DFT results

trigonal Ba3C (space group P-31m), Va_Ba^{0}, 24-atom simulation cell
functional: DFT-PBE
average outward displacement of the defect's nearest neighbors: 0.366 angstrom
maximum host-atom displacement: 0.435 angstrom

orthorhombic Sc4AlInN6(010) slab (space group Cmmm), 13.4 Å thick
functional: DFT-PBE
surface energy per unit area: 0.95 J m-2

rhombohedral Ag2BiNbO6 (space group R3)
functional: MACE-MPA-0 (machine-learned potential)
formation energy per atom: -1.31 eV/atom

trigonal SiNb2N3(10-10) slab (space group P-3m1), 7.4 Å thick
functional: DFT-PBE
surface energy per unit area: 1.23 J m-2

cubic YCu (space group Pm-3m)
functional: DFT-r2SCAN
DOS within ~0.4 eV of E_F: 0.621 states/eV per atom
modulus of rigidity (Hill average): 35.51 GPa
polycrystalline Young's modulus (Hill): 91.93 GPa
second-order elastic constant C11: 119.0 GPa
second-order elastic constant C12: 52.31 GPa
second-order elastic constant C44: 37.05 GPa
observed: C11 = 116 GPa, C12 = 48.4 GPa (300 K, experiment quoted from Morris et al. 2004), C44 = 32.3 GPa (300 K, experiment quoted from Morris et al. 2004)

hcp rhodium metal (space group P6_3/mmc), H_i^{0}, 36-atom simulation cell
functional: DFT-PBE
DOS within ~0.4 eV of E_F: 1.680 states/eV per atom

MgSnGe2O4 (space group Amm2)
functional: rVV10
calculated band gap: 1.26 eV

umangite (Cu3Se2), (100) surface plane, 12.8 Å thick
functional: DFT-PBEsol
remark: doubtful: it includes the strain energy of another functional's geometry
surface energy per unit area: 1.10 J m-2